- ordered Mg0.25Cd0.75O [P-43m, cubic], +0.75% uniaxial strain along [110]: MACE-MPA-0+D3(BJ) (machine-learned potential) (remark: without LO-TO splitting) highest phonon wavenumber at q = 0 (without LO–TO splitting) 495 1/cm
- RbTl2NbSe4 [I-42m], at 1 GPa: r2SCAN meta-GGA (remark: without LO-TO splitting) highest phonon wavenumber at q = 0 (without LO–TO splitting) 315 1/cm
- Ag2MgSiTe4 [I-42m, tetragonal], -3% biaxial strain in the (100) plane, other dimensions held: MACE-MPA-0 (machine-learned potential) (remark: without LO-TO splitting) highest phonon wavenumber at q = 0 (without LO–TO splitting) 340 1/cm
- MgAg2Al2 [C2/m], +1.2% biaxial strain in the (001) plane: PET-MAD-S 1.6 (machine-learned potential) (remark: without LO-TO splitting) highest phonon wavenumber at q = 0 (without LO–TO splitting) 328 1/cm
- Al2Ti5 [C2/m, monoclinic]: HISS (remark: without LO-TO splitting) highest phonon wavenumber at q = 0 (without LO–TO splitting) 338 1/cm
- CaLi2SiSTe3 [Cm]: PET-OMat-S (machine-learned potential) (remark: without LO-TO splitting) highest phonon wavenumber at q = 0 (without LO–TO splitting) 479 1/cm
- Ag5Ti [P4/mmm, tetragonal], on the lattice of HfAg5: MACE-MPA-0 (machine-learned potential) (remark: without LO-TO splitting) highest phonon wavenumber at q = 0 (without LO–TO splitting) 184 1/cm
- AsBiLa4Sb2 [P2/m, monoclinic]: r2SCAN meta-GGA (remark: without LO-TO splitting) highest phonon wavenumber at q = 0 (without LO–TO splitting) 153 1/cm
- B2GaIn3Sb6 [P3m1, trigonal]: PET-OMat-S+D3(BJ) (machine-learned potential) (remark: without LO-TO splitting) highest phonon wavenumber at q = 0 (without LO–TO splitting) 557 1/cm
- wurtzite GaP [P63mc]: DFT (PBEsol) (remark: without LO-TO splitting) highest phonon wavenumber at q = 0 (without LO–TO splitting) 368 1/cm; vs experiment: GaP (zinc blende, F-43m): highest zone-centre phonon = 367.3 cm⁻¹ (300 K, Raman scattering)
- Al3BInN5 [R3m, rhombohedral]: PET-MAD-S 1.6 (machine-learned potential) (remark: without LO-TO splitting) highest phonon wavenumber at q = 0 (without LO–TO splitting) 1134 1/cm
- ZrW2SSe5 [Cm]: GFN1-xTB (tight binding) (remark: without LO-TO splitting) highest phonon wavenumber at q = 0 (without LO–TO splitting) 410 1/cm